Simulation summary

In experiments on CdSe (P63mc), the band gap is 1.7 eV (bulk). At the BEEF-vdW level, wurtzite CdSe shows a theoretical band gap Eg of 0.5 eV.

According to AM05+SOC, Ti2GaAl (Fm-3m) (on the lattice of Sc2GaAl) has a magnetic moment of 0.2 μB per atom.

At the DFT-r2SCAN level, Hf₃PbO₈ (No. 121) shows a highest phonon frequency at q = 0 for the cell used in the calculation of 699.7 1/cm.

At the mTASK level, BaAu₂O₂ (No. 141) shows a harmonic average of the effective mass of holes over crystal directions of 0.511 m₀.

According to DD-RSH-CAM, ordered Al₂Sn₀.₅Si₀.₅Te (No. 82) has a theoretical smallest valence-to-conduction band gap at the same k-point of 1.516 eV.

At the DD-RSH-CAM+SOC level, ordered Mg₀.₈Zn₀.₂S (No. 160) shows a theoretical smallest valence-to-conduction band gap at the same k-point of 4.856 eV.

According to DFT-PBEsol, Ca₂Co₃Au (No. 166) (ε_biax = -1% in the (101̄0) plane) has a min. optical phonon freq. at Γ (imag. as negative) of 115.4 1/cm.

According to r2SCAN+rVV10, Cu2CdSiTe3Se (Cm) has a harmonic average of the effective mass of holes over crystal directions of 0.210 m₀.

At the TM level, HfNb₂Mn (No. 71) shows an average DOS within approximately ±0.2 eV of the Fermi level of 0.794 states/eV per atom and a mean Fermi velocity ⟨vF⟩ of 3.975 10⁵ m/s.

At the DFT-PBEsol level, Pt₂Pd₃Cu (No. 123) shows an atomic volume of 14 Å³ per atom.

According to MACE-MPA-0 (machine-learned potential), YZrAl (No. 129) has a min. optical phonon freq. at Γ (imag. as negative) of 73.29 1/cm.

At the HSE06+BSE level, Ca₂SnO₄ (No. 55) shows a refractive index at λ = 589 nm from the Bethe–Salpeter equation of 1.982.

At the DFT-PBEsol level, TaAu₂ (No. 191) shows an average DOS within approximately ±0.4 eV of the Fermi level of 0.331 states/eV per atom and a highest phonon frequency at q = 0 for the cell used in the calculation of 183.9 1/cm.

At the DFT-PBEsol level, Li₅NbO₅ (No. 12) shows an atomic volume of 10 Å³ per atom.

According to DFT-PBEsol, La₆MnZnN₂ (No. 139) has a Hill-averaged Poisson ratio of 0.271, a longitudinal sound speed in the polycrystalline material of 3.763 km/s, a transverse elastic wave velocity in the polycrystal of 2.110 km/s and an elastic Debye temperature θD of 245.2 K.

At the HSEsol level, PtPdSi (No. 216) shows an atomic volume of 15 Å³ per atom.

According to MACE-MPA-0 (machine-learned potential), NbTi₃N₄ (No. 47) (remark: without LO-TO splitting) has a highest optical phonon frequency at Γ of 562 1/cm.

According to HSEsol, CaMg₃Se₄ (No. 8) (pressurized to 2 GPa) has a theoretical band gap Eg of 2.7 eV.

At the HISS+SOC level, PtAg₃Zn₄ (No. 123) shows a theoretical band gap Eg of 0.0 eV.

According to PET-OMAD-S (machine-learned potential), Pt₄AlGe₃ (No. 6) has an E_form of -0.6 eV per atom.

According to DFT-HSE06, Ti2GeN (P63/mmc) (remark: without LO-TO splitting) has a highest optical phonon frequency at Γ of 601 1/cm.

At the DFT-r2SCAN level, Mg₂SnO₄ (No. 36) shows an E_form of -2.4 eV per atom.

In experiments on unstrained MgTe (P63mc), the volume is 33.00 Å³/atom (diffraction). According to DFT-r2SCAN, MgTe (F-43m) (+1.6% biaxial strain in the (001) plane) has an atomic volume of 34 Å³ per atom.

At the DFT-HSE06 level, black orthorhombic CsPbI₃ (ε_biax = -1% in the (001) plane) (remark: without LO-TO splitting) shows a highest optical phonon frequency at Γ of 115 1/cm.